First-principles data

KOsCl6 (space group F-43m) by r2SCAN+rVV10 → crystallographic density D_x 3.26 g/cc, atomization energy per atom 3.30 eV atom⁻¹
NiCN2 (space group #166) by r²SCAN → crystallographic density D_x 4.17 g/cc, atomization energy per atom 5.42 eV atom⁻¹
MgHfO3 (space group #155) by PBE0 → enthalpy of formation -3.25 eV atom⁻¹
Li2ZnS2 (space group #156), no spin by r²SCAN → crystallographic density D_x 2.88 g/cc, atomization energy per atom 3.36 eV atom⁻¹
Be2H(NH2)Br2 (space group #5) by r2SCAN+rVV10 → energy of exfoliation 13.5 meV Å⁻²
CsTaOF4 (space group #83) by r2SCAN+rVV10 → shear modulus μ 22 GPa, E 55 GPa
Zn2SnGeN4 (space group Pmn21) by HSE06 → calculated energy band gap 1.94 eV
Ba5PbP2 (space group C2/c), no spin by r2SCAN+rVV10 → enthalpy of formation -1.06 eV atom⁻¹
CsAu2I3 (space group Cmcm) by r2SCAN+rVV10 → calculated energy band gap 1.94 eV
YbRe2 (space group #194) by r²SCAN → volume 18.0 Å^3/atom
GaH2Br5 (space group #1) by r2SCAN+rVV10 → volume 26.6 Å^3/atom
SiH2BrF (space group Cmc21) by HSE06 → calculated energy band gap 6.05 eV
YFe4Ge2 (space group Pnnm) by PBE → calculated energy band gap 0.00 eV
LiTi2Al (space group Fm-3m) by r²SCAN → enthalpy of formation -0.06 eV atom⁻¹
BaAg2TiSe4 (space group Ama2) by r²SCAN → net magnetization 0.00 Bohr magnetons per atom
gillespite II (BaFeSi4O10) by r2SCAN+U (remark: the magnetic order is undecided) → net magnetization 0.25 Bohr magnetons per atom
BaLuO2Cl (space group Cmcm) by HSE06 → calculated minimum direct band gap 5.21 eV, crystallographic density D_x 6.34 g/cc
NbSbO4 (space group #9) by HSE06 → calculated energy band gap 3.66 eV [experimental value: NbSbO4 (Pna21): band gap = 3.1 eV (powder, diffuse reflectance)]
PtHg4 (space group #229) by PBE → crystallographic density D_x 12.85 g/cc, signed distance to the hull of all other phases (positive above) -80 meV atom⁻¹, atomization energy per atom 1.37 eV atom⁻¹, total DOS at the Fermi energy 0.21 per eV per atom
InOCl (space group #59) by optB86b-vdW → net magnetization 0.00 Bohr magnetons per atom
Cs2Zn3SnP4 (space group #8) by HSEsol → calculated minimum direct band gap 0.73 eV, crystallographic density D_x 4.76 g/cc, signed distance to the hull of all other phases (positive above) 2 meV atom⁻¹
LaPdGa2 (space group #63) by r²SCAN → bulk elastic modulus 87 GPa
La4LuIrPb2 (space group I4/mcm) by r²SCAN → crystallographic density D_x 9.03 g/cc, atomization energy per atom 4.81 eV atom⁻¹, total DOS at the Fermi energy 0.63 per eV per atom
NaVO3 (space group C2/c) by r²SCAN → crystallographic density D_x 3.47 g/cc, signed distance to the hull of all other phases (positive above) 152 meV atom⁻¹, atomization energy per atom 5.20 eV atom⁻¹ [experimental value: NaVO3 (β, metamunirite, Pnma): density = 2.92 g/cm³ (calculated from unit cell, X-ray)]